DFT results

In3AsSSe2 (space group Pmn21) | r2SCAN meta-GGA | computed largest gap near EF 0.529 eV | computed energy separation between the highest filled and lowest empty states 0.529 eV
1T-PtS2 (space group P-3m1), Ir substituting for Pt, 1 in 9 | HLE17 | computed largest gap near EF 0.392 eV | computed energy separation between the highest filled and lowest empty states 0.000 eV; vs experiment: undoped PtS2 (P-3m1): band gap = 0.7 eV (powder, quoted from Hulliger)
BiHg₄S₂Cl₅ (space group P2₁) | GW (G₀W₀@PBE) | computed largest gap near EF 3.570 eV | computed energy separation between the highest filled and lowest empty states 3.570 eV; vs experiment: band gap = 2.52 eV (powder, diffuse reflectance)
1T-HfS₂ | r2SCAN meta-GGA | computed largest gap near EF 1.346 eV | computed energy separation between the highest filled and lowest empty states 1.346 eV; vs experiment: band gap = 2.01 eV (CdI2-type layered hexagonal, single crystal, 300 K, optical absorption)
In2GaAl4P7 (space group Cm), Zn substituting for Al (site 4 of 4), 1 in 8 | HSE06 hybrid DFT | computed largest gap near EF 2.010 eV | computed energy separation between the highest filled and lowest empty states 0.000 eV
HgCdSeTe (space group Pmc2₁), P substitutional on Te (P_{Te}), doped with 12.5% phosphorus | HSE06 hybrid DFT | computed largest gap near EF 0.669 eV | computed energy separation between the highest filled and lowest empty states 0.000 eV
Li₂CsH₃O₃ (space group P2₁/m), Se substitutional on O (Se_{O}) (site 2 of 3), 1 out of 12 | DD-r2SCANH | computed largest gap near EF 5.874 eV | computed energy separation between the highest filled and lowest empty states 5.874 eV
TaFeMg₂O₆ (space group R3), Cl substitutional on O (Cl_{O}) (site 1 of 2), doped with 16.7% chlorine | HISS (remark: not the ground state; doubtful) | computed largest gap near EF 4.767 eV
rhombohedral Bi₂Se₃, Ga substitutional on Bi (Ga_{Bi}), 1 out of 14 | HSE06+D3(BJ) | computed largest gap near EF 1.163 eV | computed energy separation between the highest filled and lowest empty states 1.163 eV; vs experiment: undoped Bi2Se3 (tetradymite, R-3m): band gap = 0.27 eV (298 K)
B1 PbS, Nb substitutional on Pb (Nb_{Pb}), 1 out of 16 | HSE06 hybrid DFT | computed largest gap near EF 0.479 eV | computed energy separation between the highest filled and lowest empty states 0.074 eV | total spin magnetic moment of the cell 2.999 Bohr magnetons | largest local magnetic moment (spin contribution) 2.068 Bohr magnetons; vs experiment: undoped PbS (Fm-3m): band gap = 0.4 eV (bulk)
BaAgAsTe3 (space group P21/m), Rb substituting for Ba, 1 in 4 | HSE06 hybrid DFT | computed largest gap near EF 0.556 eV | computed energy separation between the highest filled and lowest empty states 0.000 eV
Zn₂HgMg₂Se₅ (space group I-4m2) | PBE0 | computed largest gap near EF 2.604 eV | computed energy separation between the highest filled and lowest empty states 2.604 eV
BaBr₂ (space group P31m) | DFT (PBEsol) | computed largest gap near EF 3.667 eV | computed energy separation between the highest filled and lowest empty states 3.667 eV
ordered Cd₀.₅Zn₀.₅O (space group R3m), Cl substitutional on O (Cl_{O}) (next to 3 Cd and 1 Zn), 1 out of 16 | HSE06 hybrid DFT | computed largest gap near EF 1.145 eV | computed energy separation between the highest filled and lowest empty states 0.000 eV
NaLuPd6O8 (space group Pm-3), neutral O interstitial, 32-atom cell | HSE06 hybrid DFT | computed largest gap near EF 0.656 eV | computed energy separation between the highest filled and lowest empty states 0.656 eV
InYO₃ (space group P6₃cm) | r2SCAN meta-GGA | computed largest gap near EF 2.635 eV | computed energy separation between the highest filled and lowest empty states 2.635 eV; vs experiment: band gap = 3.8 eV (powder, diffuse reflectance edge)
half-Heusler RhScTe, Pd substitutional on Rh (Pd_{Rh}), 1 out of 8 | r2SCAN meta-GGA | computed largest gap near EF 0.763 eV | computed energy separation between the highest filled and lowest empty states 0.000 eV
CrW₂TeO₁₂ (space group P1) | DD-r2SCANH | computed largest gap near EF 3.648 eV | computed energy separation between the highest filled and lowest empty states 3.648 eV
H₂HgNCl (space group Pmma), neutral N interstitial (Nᵢ), calculated in a cell of 40 atoms | PBEsol+D3(BJ) | computed largest gap near EF 1.448 eV | computed energy separation between the highest filled and lowest empty states 0.973 eV
SnPbSe₂ (space group P-1) | CAM-B3LYP | computed largest gap near EF 1.737 eV | computed energy separation between the highest filled and lowest empty states 1.737 eV
BiTeO₄ (space group Cc), neutral Te on the Bi site (Te_{Bi}) (8-fold site), calculated in a cell of 24 atoms | DFT (PBEsol) | computed largest gap near EF 1.548 eV | computed energy separation between the highest filled and lowest empty states 0.000 eV
ordered InSe₀.₇₅S₀.₂₅ (space group P6₃mc) | DFT-LDA | computed largest gap near EF 0.274 eV | computed energy separation between the highest filled and lowest empty states 0.274 eV
MnCl2Br2 (space group P-1), neutral H interstitial, 30-atom cell | HSE06 hybrid DFT | computed largest gap near EF 0.915 eV | computed energy separation between the highest filled and lowest empty states 0.915 eV | total spin magnetic moment of the cell 19 Bohr magnetons | largest local magnetic moment (spin contribution) 3.914 Bohr magnetons
cinnabar-type HgSe (space group P3₂21), Pb substitutional on Hg (Pb_{Hg}), 1 out of 12 | rVV10 | computed largest gap near EF 0.481 eV | computed energy separation between the highest filled and lowest empty states 0.481 eV; vs experiment: undoped HgSe (F-43m): band gap = 0.0 eV (zero-gap material)
ZnCd₃SSe₃ (space group Pm) | HSE06 hybrid DFT | computed largest gap near EF 1.606 eV | computed energy separation between the highest filled and lowest empty states 1.606 eV
beta-TeO₃, Hf substitutional on Te (Hf_{Te}), 1 out of 8 | HSE06 hybrid DFT | computed largest gap near EF 2.377 eV | computed energy separation between the highest filled and lowest empty states 0.000 eV | total spin magnetic moment of the cell 2 Bohr magnetons | largest local magnetic moment (spin contribution) 0.172 Bohr magnetons; vs experiment: undoped TeO3 (R-3c): band gap = 3.1 eV (reanalysis of a published diffuse reflectance spectrum)
Nb₂BaO₆ (space group C2/m), neutral Nb vacancy (V_{Nb}), calculated in a cell of 27 atoms | r2SCAN meta-GGA | computed largest gap near EF 2.332 eV | computed energy separation between the highest filled and lowest empty states 0.000 eV; vs experiment: undoped Nb2BaO6 (C2221): band gap = 3.77 eV (powder, diffuse reflectance)
CuBS₂ (space group I-42d), Zr substitutional on Cu (Zr_{Cu}), 1 out of 10 | r2SCAN meta-GGA (remark: doubtful: the moment doesn't fit the electron count, so bands are partly filled on this k-mesh) | computed largest gap near EF 1.081 eV | computed energy separation between the highest filled and lowest empty states 0.000 eV; vs experiment: undoped CuBS2 (I-42d): band gap = 3.61 eV (powder, UV-Vis diffuse reflectance)
Mg3ZnO4 (space group P-43m), neutral Zn-on-Mg antisite, 32-atom cell | DD-r2SCANH | computed largest gap near EF 5.675 eV | computed energy separation between the highest filled and lowest empty states 5.675 eV
Al₂In₂Sc₃N₇ (space group R3m), O substitutional on N (O_{N}) (site 7 of 7), doped with 3.57% oxygen | TASK | computed largest gap near EF 1.822 eV | computed energy separation between the highest filled and lowest empty states 0.000 eV
Ti₃Pb₂SrO₉ (space group Pm), neutral Pb vacancy (V_{Pb}) (site 1 of 2), calculated in a cell of 30 atoms | HSE06 hybrid DFT | computed largest gap near EF 1.776 eV | computed energy separation between the highest filled and lowest empty states 1.776 eV
PdK₅O₂I (space group P4/mmm) | DFT-LDA | computed largest gap near EF 0.578 eV | computed energy separation between the highest filled and lowest empty states 0.578 eV